Calculations on monoclinic Cd3MgSeSTe2 [Pm] with r2SCAN meta-GGA yield a cell volume per atom of 30.4 Å3/atom.

With GFN1-xTB (tight binding), we obtain for orthorhombic Ge3Si7 [Imm2] a lowest Γ-point phonon frequency excluding acoustic modes (imaginary reported as negative) of 68.65 cm-1.

With DFT (PBEsol), we obtain for orthorhombic TiNa2Cs2Te4 [C222] a hole effective mass mh* harmonically averaged over directions of 0.816 mₑ.

Calculations on Cu2TlBSe4 [I-4] with DFT (PBEsol) yield a polycrystalline transverse sound velocity of 2.041 km/s and a Debye temperature derived from elastic moduli of 248.7 K.

Calculations on InAl4N5 [R-3m] (+0.8% biaxial strain in the (0001) plane) with DFT (PBEsol) (remark: without LO-TO splitting) yield a highest-frequency Γ mode without LO–TO splitting of 772 cm-1.

With r2SCAN meta-GGA, we obtain for hexagonal SnCuLa3Se7 [P63] (ε_biax = -1.2% in the (0001) plane) a theoretical E_gap of 1.52 eV.

With r2SCAN meta-GGA, we obtain for Ru2Co2Ni [P2/m] (-3% biaxial strain in the (001) plane) a magnetization M of 0.89 μB/atom.

Calculations on antiperovskite AuCa3N (uniaxial strain ε = +2.4% along [001]) with optB88-vdW yield a lowest Γ-point phonon frequency excluding acoustic modes (imaginary reported as negative) of 63.57 cm-1.

Calculations on monoclinic Zn3CaTe4 [Pm] with PBEsol+U (remark: doubtful) yield an average high-frequency dielectric constant of 7.672 and a directionally averaged long-wavelength refractive index of 2.770.

With evGW@r2SCAN, we obtain for tetragonal Mg4SeTe3 [I-42m] (ε_biax = -1.6% in the (001) plane) a theoretical lowest direct bandgap of 4.024 eV.

Calculations on cubic Ru4ZrMg [F-43m] with r2SCAN meta-GGA yield a cell volume per atom of 16.0 Å3/atom.

Calculations on monoclinic indium monoselenide [C2/m] with r2SCAN+D3(BJ) yield a maximum zone-centre vibrational frequency of the computational cell of 233.1 cm-1.

Calculations on tetragonal Al2S2Se [I41md] with r2SCAN+D4 yield a theoretical lowest direct bandgap of 3.511 eV.

Calculations on tetragonal In2AuSbTe2 [I-4m2] (lattice fixed to that of AgIn2SbTe2) with rev-vdW-DF2 yield a lowest Γ-point phonon frequency excluding acoustic modes (imaginary reported as negative) of 21.90 cm-1.

With DFT (PBEsol), we obtain for cubic InAuYLi [F-43m] a cell volume per atom of 19.3 Å3/atom.

Calculations on KLi2SbS4 [I-42m] with r2SCAN meta-GGA yield a hole effective mass mh* harmonically averaged over directions of 5.056 mₑ.

Calculations on hexagonal InTa4GeN2 [P-6m2] (lattice fixed to that of V4InGeN2) with DFT-LDA yield a density of states N(E) averaged over approximately EF ± 0.2 eV of 0.377 states/eV per atom.

With AM05, we obtain for rhombohedral HfHgF6 [R-3] (remark: doubtful: it relaxed to a cell whose proportions differ from the given one's by over 8%) a formation energy from the elements of -3.11 eV per atom.

Calculations on trigonal ZnCdS2 [P3m1] (ε_biax = -1% in the (0001) plane) with r2SCAN meta-GGA yield a strain perpendicular to the (0001) plane of 0.730 %.

Calculations on tetragonal Ag2MgGeSe4 [I-4] (uniaxial ε_[100] = +1.6%, ε⊥ = 0) with HSE06 hybrid DFT yield a nearest-neighbor distance averaged over all atoms of 2.485 angstrom, a shortest Se–X distance (X in the first shell) of 2.381 angstrom and a maximum first-shell bond length around selenium of 2.725 angstrom.

Calculations on monoclinic BiLu2AsO8 [C2] (ε_biax = -2.4% in the (001) plane) with HSE06 hybrid DFT yield a theoretical lowest direct bandgap of 3.272 eV.

With PET-OMat-S (machine-learned potential), we obtain for TaAlSn [Imma] a bulk modulus B0 of 93 GPa.

Calculations on tetragonal Zn4PbSSe4 [I-4m2] with WC yield a cell volume per atom of 24.9 Å3/atom.

Calculations on CdI2-type silicon disulfide ((0001) in-plane biaxial strain of +3%, no out-of-plane cell relaxation) with DFT-LDA yield an energy relative to the unstrained structure of 23.46 meV atom⁻¹ and a half-trace of the in-plane stress tensor (compression negative) of 6.695 GPa.

With r2SCAN meta-GGA, we obtain for trigonal Sn3Ge4C [P3m1] (at 6 gigapascals) a volume change of -7.330 %.

Calculations on tetragonal AgRbSi2 [P4/mmm] with AM05 yield an electron effective mass m* of 0.55 mₑ.

Calculations on PtTe2 [P-3m1] with SevenNet-0 (machine-learned potential) yield a cell volume per atom of 26.4 Å3/atom. Measurements on it find a volume of 24.43 Å³/atom (diffraction).

Calculations on tetragonal GaPtV2 [P4/mmm] with MACE-MPA-0 (machine-learned potential) yield a formation energy from the elements of -0.44 eV per atom.

With DFT (PBEsol), we obtain for BaHfV2O8 [P-3m1] a formation energy from the elements of -2.96 eV per atom.

Calculations on rhombohedral CuGe4S2Se3 [R3m] with r2SCAN meta-GGA (remark: doubtful: it relaxed to a cell whose proportions differ from the given one's by over 8%) yield a cell volume per atom of 22.5 Å3/atom.

With PET-MAD-S 1.6+D3(BJ) (machine-learned potential), we obtain for Al3P2As [Imm2] a formation energy from the elements of -0.67 eV per atom.

Calculations on rhombohedral YLiSSe [R3m] with MACE-MPA-0 (machine-learned potential) yield a bulk modulus B0 of 42 GPa.